CoAg (space group P4/nmm), (110) surface, 7.7 Å film by PBE => calculated band gap 0.00 eV
ZrO$_{2}$ (space group #137), (100) face, 7.2 Å slab by HSE06@PBE => calculated band gap 5.32 eV [measured: bulk ZrO2 (tetragonal, P42/nmc): band gap 5.8 eV]
YIn$_{2}$GaN$_{4}$ (space group #8), (010) face, 7.1 Å slab by HSE06@PBE => calculated band gap 1.87 eV
Lu$_{4}$ScGaAl$_{2}$O$_{12}$ (space group #146) by PBE => calculated band gap 3.72 eV
Pb2SSe (space group C2/m), (010) surface, 8.4 Å film by HSE06@PBE => calculated band gap 1.68 eV [measured: bulk PbS0.5Se0.5 (alloy, Fm-3m): band gap 0.33 eV (300 K)]
NiZnS4 (space group P21/c), (010) surface, 5.7 Å film by PBEsol => calculated band gap 0.00 eV
Sc$_{3}$InN$_{4}$ (space group #166), (11$\bar{2}$0) face, 6.4 Å slab by PBEsol => calculated band gap 0.96 eV
TaNb, thin film exposing the (010) face, thickness ≈ 14 Å, indexed as {110} in the underlying cubic cell by PW91 => calculated band gap 0.00 eV